Compound; Symmetry; Functional; Result; experiment
Pd6SnBi; P4/mmm; r2SCAN; "single-crystal elastic constant C11 201 GPa; single-crystal elastic constant C12 122 GPa; single-crystal elastic constant C13 127 GPa; single-crystal elastic constant C33 201 GPa; single-crystal elastic constant C44 54.1 GPa; single-crystal elastic constant C66 52.9 GPa"; -
PbCd(CO3)2; R-3, #148; r2SCAN; electron band mass 0.64 m0; -
AcSc(BO3)2; R-3, #148; r2SCAN; "minimum boron–oxygen bond distance d_min 1.37 Å; minimum scandium–oxygen bond distance d_min 2.10 Å; minimum actinium–oxygen bond distance d_min 2.57 Å"; -
SrPd2AlSn; P4/nmm, #129; r2SCAN; formation enthalpy -0.7 eV/atom; -
BaNb2O3(PO4)2; R-3c, #167; r2SCAN; "size of the Nb NMR quadrupolar coupling C_Q 17.1 MHz; Nb NQR frequency ν_NQR (highest line) 2.85 MHz; zz component of the P electric-field-gradient tensor in its principal axis system -3.18 ×10²¹ V/m²; EFG asymmetry parameter η at the P site 0.00"; -
Na3Mn2PuO6; C2/m; r2SCAN+U; "electron density-of-states effective mass 19 m0; effective DOS N_c (T = 300 K) 2.1e+21 cm⁻³; CB1–CB2 separation within the CBM spin channel 0.51 eV; valence-band hole effective mass 8.7 m0; hole DOS effective mass 17 m0; valence-band effective DOS at room temperature 1.7e+21 cm⁻³"; -
CaInGa3; Pmn21; r2SCAN; resistivity–mean free path product along the worst axis 35.8 ×10⁻¹⁶ Ω m²; -
In6Ga3Sn; R32, #155; r2SCAN; "CIELAB lightness L* 93; a* 1; CIE 1976 b* coordinate -1; C* 2"; -
ScHfCuGa; F-43m, #216; r2SCAN; bulk elastic modulus 112 GPa; -
Sc2ZrCo; Cmcm, #63; r2SCAN; "real permittivity ε′ at 633 nm 2.8; ε″(633 nm) 20"; -
RbSrNbS4; P21/m, #11; r2SCAN+rVV10; "effective electron mass in the b direction 0.72 m0; effective mass of electrons at an angle of 6° to [10−1] 1.8 m0; effective mass of electrons at an angle of 21° to [101] 3.5 m0"; -
KYMgS3; P21/m, #11; r2SCAN+rVV10; volume 27 Å³/atom; -
Ti2GeO6; Ibam, #72; r2SCAN; "⟨V_Bader⟩(Ti) 8.6 Å³; ⟨V_Bader⟩(Ge) 8.0 Å³; ⟨V_Bader⟩(O) 20.8 Å³"; -
VF3; C2/c, #15; r2SCAN+U; "computed derivative of the smallest direct gap with respect to ln V 1.96 eV; d ln μ/d ln V of the magnetic moment μ 0.02; bulk modulus B 23.9 GPa"; -
Y2Rh5SnB2; P4/mbm; r2SCAN; "plasma frequency 3.29 eV; √⟨v_F²⟩ 5.73 ×10⁵ m/s; resistivity–mean free path product (ρλ) 26.8 ×10⁻¹⁶ Ω m²; ħω_p,min 1.36 eV; largest intraband plasma frequency 5.37 eV; resistivity × MFP along the best axis 10.3 ×10⁻¹⁶ Ω m²"; -
Ti6ZnAl2; C2/m; r2SCAN; "3d-projected local density of states at the Fermi level per eV per titanium atom 0.73; 3d-projected local density of states at the Fermi level per eV per zinc atom 0.009; 3p-projected local density of states at the Fermi level per eV per aluminum atom 0.15"; -
La2ZnTiO6; P21/c, #14; HSE06; "computed minimum direct band gap 4.69 eV; computed SOC-corrected band gap 4.69 eV"; band gap 3.9 eV (powder, diffuse reflectance)
YbIrF7; P21, #4; r2SCAN; "mean Bader effective charge Q_B of Yb 2.35 e; mean Bader effective charge Q_B of Ir 2.25 e; mean Bader effective charge Q_B of F -0.66 e"; -
C22H30MnN12O8; P-1; r2SCAN+rVV10; "zz component of the Mn electric-field-gradient tensor in its principal axis system 2.80 ×10²¹ V/m²; EFG asymmetry parameter η at the Mn site 0.75; size of the Mn NMR quadrupolar coupling C_Q 22.4 MHz; Mn NQR frequency ν_NQR (highest line) 6.17 MHz"; -
CsAlP2Se2S5; C2, #5; r2SCAN+rVV10; "effective mass of holes at an angle of 20° to [10−1] 1.7 m0; hole effective mass along the b axis 2.7 m0; effective mass of holes at an angle of 6° to [101] 3.2 m0"; -
C4H7NO5; P212121, #19; r2SCAN with spin–orbit coupling; "SOC-induced valence-band spin splitting 0.00 meV; SOC-induced conduction-band spin splitting 0.00 meV"; -
Ag5AuZn4; C2/m, #12; r2SCAN; volume 17 Å³/atom; -
Rb2UO2I4; C2/m, #12; r2SCAN+rVV10; volume 37 Å³/atom; -
KBa2CrCl8; P-1, #2; r2SCAN+U+rVV10; formation enthalpy -2.3 eV/atom; -